Computed values

According to DFT-HSE06, wolframite-type NiMoO4 in P2/c (-1% biaxial strain in the (001) plane) (remark: not the ground state; without LO-TO splitting) has a highest Γ-point phonon frequency of 905 cm-1. As measured, unstrained NiMoO4 (P2/c) has a highest zone-centre phonon of 852 cm⁻¹ (polycrystal, 295 K, Raman spectroscopy).
At the BLYP level, CoB in Pnma (+3% biaxial strain in the (010) plane, other dimensions held) shows a density of states within about 0.2 eV of the Fermi energy of 0.458 states/eV per atom, an E_strained − E_unstrained of 24.39 meV per atom and an avg. in-plane stress (+ = tension) of 15.10 GPa.
According to DFT-r2SCAN, Mo3Cu2Al in P4/mmm has an atomic volume of 14.1 A^3/atom.
According to DFT-r2SCAN, CoPdNi2N in P4/mmm (remark: not the ground state; doubtful) has an elastic constant C44 of 54.47 GPa, a max. Γ phonon freq. (computed cell) of 640.1 cm-1, a Poisson's ratio (Voigt–Reuss–Hill average) of 0.362, a longitudinal wave velocity of the polycrystalline aggregate of 5.761 km/s, a transverse wave speed cT in a polycrystalline solid of 2.682 km/s and a Debye temperature ΘD from the average sound velocity of 407.0 K.
At the DFT-PBEsol level, ordered Si0.5Ge1.5C3 in Cm (remark: doubtful: the cell and its end members may not have kept one structure) shows a mixing enthalpy with respect to C2/m Si2C3 and C2/m Ge2C3 of 3.089 meV per atom.
At the DFT-PBEsol level, CuInSn in P42/mmc shows a directionally averaged resistivity–mean free path product of 9.984 10⁻¹⁶ Ω m², a ρλ figure of merit for basal-plane transport of 9.774 10⁻¹⁶ Ω m², a product of resistivity and electron mean free path along the c direction of 10.43 10⁻¹⁶ Ω m², a Poisson's ratio (Voigt–Reuss–Hill average) of 0.335, a longitudinal wave velocity of the polycrystalline aggregate of 3.717 km/s and a transverse wave speed cT in a polycrystalline solid of 1.852 km/s.
At the DFT-r2SCAN level, tetragonal dimolybdenum nitride shows a lowest zone-centre optic mode frequency (negative when imaginary) of 64.32 cm-1.
At the DFT-PBEsol level, GaB3Sb2As2 in Cm shows an atomic volume of 17.7 A^3/atom.
According to EAM (force field), Au5Cu in P4/mmm (remark: without LO-TO splitting) has a highest Γ-point phonon frequency of 178 cm-1.
At the DFT (LDA) level, CsCl-type LiPd in Pm-3m (+2% biaxial strain in the (111) plane) (remark: without LO-TO splitting) shows a highest Γ-point phonon frequency of 425 cm-1.
According to r²SCAN+rVV10, Cu2CrS4 in P-42m (-2% equibiaxial strain in (001)) has an atomic volume of 19.3 A^3/atom.
According to DFT-PBEsol, rubidium hexachlorozirconate in P-3m1 has a lowest zone-centre optic mode frequency (negative when imaginary) of 21.85 cm-1, a mean clamped-ion dielectric constant of 3.148, a directionally averaged long-wavelength refractive index of 1.774 and a signed birefringence (nε − nω) of -0.028.
According to DFT-PBEsol, CsBe4As3 in P4/mmm has an elastic constant C13 of 24.06 GPa, an elastic constant C33 of 76.70 GPa, an elastic constant C44 of 34.77 GPa, a Poisson's ratio (Voigt–Reuss–Hill average) of 0.204, a longitudinal wave velocity of the polycrystalline aggregate of 4.689 km/s and a transverse wave speed cT in a polycrystalline solid of 2.859 km/s.
At the DFT-PBEsol level, ordered Al0.5Ga0.5P0.75As0.25 in P3m1 shows an atomic volume of 20.9 A^3/atom.
At the HSE12s level, PbSi3CGe3 in Amm2 (+2.25% biaxial strain in (010), no Poisson relaxation) shows a calculated bandgap energy of 0.00 eV.
At the DFT-PBEsol level, Mn3FeAl4 in P4/mmm (+3% biaxial strain in the (110) plane, other dimensions held) shows a lowest zone-centre optic mode frequency (negative when imaginary) of 110.8 cm-1.
At the AM05 level, AuCu3 in I4/mmm shows a density of states within about 0.2 eV of the Fermi energy of 0.284 states/eV per atom and an average electron speed at the Fermi level of 10.31 10⁵ m/s.
According to PET-MAD-S 1.6+D3(BJ) (machine-learned potential), Mg2Ga2Se5 in P-3m1 has a lowest zone-centre optic mode frequency (negative when imaginary) of 33.01 cm-1, an average lattice thermal conductivity at 300 K of 5.516 W m-1 K-1, a phonon thermal conductivity κph in the plane normal to c at 300 K of 7.755 W m-1 K-1, a κph ∥ c at 300 K of 1.037 W m-1 K-1 and an average lattice thermal conductivity of the isotopically pure crystal at 300 K of 5.672 W m-1 K-1.
At the vdW-DF-cx level, potassium tetrahydrogallate in F-43m shows a formation energy of -0.23 eV per atom.
According to HISS, TaNbSb2O10 in Amm2 (remark: without LO-TO splitting) has a highest Γ-point phonon frequency of 1038 cm-1.
At the DFT-HSE06 level, SnPbGeCSi8 in P1 shows an atomic volume of 20.5 A^3/atom.
According to DFT-PBEsol, nickel monophosphide in Cmcm has a lowest zone-centre optic mode frequency (negative when imaginary) of 79.80 cm-1.
At the HSE06+BSE level, TaNO in C2/m shows a binding energy of the first direct exciton of 0.304 eV, an E_opt (first bright exciton) of 3.337 eV and an index of refraction at 589 nm (excitons included) of 2.762.
At the Stillinger-Weber (force field) level, ordered Cd0.25Hg0.375Zn0.375Se in P3m1 shows an elastic constant C44 of 19.85 GPa, a Poisson's ratio (Voigt–Reuss–Hill average) of 0.313, a longitudinal wave velocity of the polycrystalline aggregate of 3.693 km/s, a transverse wave speed cT in a polycrystalline solid of 1.927 km/s and a Debye temperature ΘD from the average sound velocity of 217.1 K.